Calculated properties

| Compound | Space group | Case | Functional | Remark | Result | experimental value |
|---|---|---|---|---|---|---|
| Zn4AuCuPt2La2 | P2_1/m, #11 | m/n superlattice, m = 2, n = 2 | PET-OMAD-S (machine-learned potential) | doubtful: it relaxed to a cell whose proportions differ from the given one's by over 8% | mean atomic volume 19 Å^3/atom | - |
| IrYAs | I4_1md, #109 | - | PBEsol | - | heat of formation -1.0 eV atom⁻¹ | - |
| GaInCu2O4 | R-3m, #166 | m/n superlattice, m = 1, n = 1 | PBEsol+U | - | computed VBM–CBM gap 1.2 eV | - |
| SrCaIr2O6 | Amm2 | 1 + 1 superlattice | HSE06 | - | mean atomic volume 12 Å^3/atom | - |
| FePtNi | P-6m2 | - | EAM (force field) | - | isotropic shear modulus μ (Hill approximation) 55.69 GPa; Young's modulus (Voigt–Reuss–Hill average) 154.0 GPa; elastic tensor component C11 350.9 GPa; elastic tensor component C12 189.4 GPa; elastic tensor component C13 126.2 GPa; elastic tensor component C33 380.1 GPa | - |
| AuAgSr2Ba2O4F2 | Cm, #8 | m/n superlattice, m = 2, n = 2 | HSE06 | - | heat of formation -2.4 eV atom⁻¹ | - |
| Zr8NiPtAl2 | P422 | - | HSE06 | - | average DOS within approximately ±0.4 eV of the Fermi level 0.956 states/eV per atom | - |
| MoSi2-type AlAu2 | - | - | PBEsol | - | elastic tensor component C33 220.4 GPa; elastic tensor component C44 47.69 GPa; ν_VRH 0.405; speed of sound (longitudinal, polycrystalline) 3.682 km s⁻¹; polycrystalline transverse sound velocity 1.469 km s⁻¹; elastic Debye temperature θD 196.0 K | - |
| Hf2Ir3 | I4/mmm | - | r2SCAN | - | average DOS within approximately ±0.4 eV of the Fermi level 0.716 states/eV per atom | - |
| Ni4Au | Immm | - | PBEsol | - | heat of formation 0.1 eV atom⁻¹ | - |
| Al3Zr2 | Fdd2, #43 | - | BEEF-vdW | - | mean atomic volume 19 Å^3/atom | - |
| Li4SiGeTe6 | Pmm2 | 1 + 1 superlattice | HSE06 | - | density 4.160 g/cm3; average nearest-neighbor distance 2.591 angstrom; a-axis length 4.223 angstrom; lattice parameter b 13.11 angstrom; cell parameter along the c axis 6.449 angstrom; mean Si–neighbor distance (4 nearest neighbors) 2.553 angstrom | - |
| orthorhombic SiS2 | Ibam | - | r²SCAN+D3(BJ) | - | mean atomic volume 24 Å^3/atom | volume = 24.96 Å³/atom (diffraction) |
| tetragonal Al3Zr | - | - | r2SCAN | - | mean atomic volume 17 Å^3/atom | volume = 17.34 Å³/atom (diffraction) |
| Te2Se | - | atomically thin sheet, 180°-twisted bilayer, Te-on-Te stacking | LDA | doubtful | electron affinity χ 5.4 eV | - |
| AlTaNb | P6_3/mmc, #194 | - | vdW-DF-cx | doubtful: it includes the strain energy of another functional's geometry | heat of formation -0.2 eV atom⁻¹ | - |
| Ni4BC | P-6m2 | 1 + 1 superlattice | SevenNet-0 (machine-learned potential) | - | heat of formation 0.2 eV atom⁻¹ | - |
| AlPd2Nb | P6_3/mmc, #194 | - | MS-PBEl | - | average DOS within approximately ±0.4 eV of the Fermi level 0.573 states/eV per atom | - |
| CoFeMn2 | C2/m, #12 | m/n superlattice, m = 2, n = 2 | PBEsol | - | computed VBM–CBM gap 0.0 eV | - |
| Ta2ZrN | P4/nmm, #129 | - | r2SCAN | doubtful: two programs disagree under PBEsol | extinction coefficient at 589 nm 3.008 | - |
| SnPbSe2 | - | atomically thin sheet, bilayer, parallel stacking, Pb over Sn | HISS | - | computed VBM–CBM gap 0.0 eV | - |
| Ni3Pd | P6_3/mmc, #194 | - | PBEsol | - | average DOS within approximately ±0.4 eV of the Fermi level 1.640 states/eV per atom; degree of spin polarisation around EF -67.22 %; maximum site-projected spin moment 0.685 Bohr magnetons | - |
| Au2Ni2ZrHfSi4 | P-4m2, #115 | m/n superlattice, m = 1, n = 1 | r²SCAN-L | - | computed VBM–CBM gap 0.0 eV | - |
| CoTiGe | Pnma, #62 | - | optPBE-vdW | doubtful: it includes the strain energy of another functional's geometry | heat of formation -0.6 eV atom⁻¹ | - |
| InNiCoMg | F-43m, #216 | - | LDA | - | mean atomic volume 13 Å^3/atom | - |
| Co2ZrLaSiGe | P2/m, #10 | m/n superlattice, m = 1, n = 1 | MACE-MPA-0 (machine-learned potential) | - | mean atomic volume 18 Å^3/atom | - |
| Rh2VMn | P4/mmm, #123 | m/n superlattice, m = 1, n = 1 | PBEsol | not the ground state | magnetic moment per atom 0.8 μB/atom | - |
| CoPd2InSb | P-6m2 | - | r2SCAN | doubtful | maximum site-projected spin moment 0.861 Bohr magnetons | - |
| NbSeSH | P3m1 | 3 + 3 superlattice | HSE06+D3(BJ) | - | heat of formation -1.0 eV atom⁻¹ | - |
| Pt3PdCoNiSi3Ge3 | Pm | 1 + 1 superlattice | HSE06 | - | computed VBM–CBM gap 0.0 eV | - |
| Ge4SeSTe2 | Pm, #6 | m/n superlattice, m = 1, n = 1 | rev-vdW-DF2 | - | optical absorption threshold at 10 per micron 0.914 eV; reflectance R at λ = 589 nm 51.45 %; refractive index n (λ = 589 nm) 4.991; extinction coefficient at 589 nm 2.286; refractive index n (λ = 193 nm) 0.961; extinction coefficient at 193 nm 1.931 | - |
| Cr2LuYO8 | I-4m2, #119 | m/n superlattice, m = 1, n = 1 | HSE06 | - | magnetic moment per atom 0.2 μB/atom | - |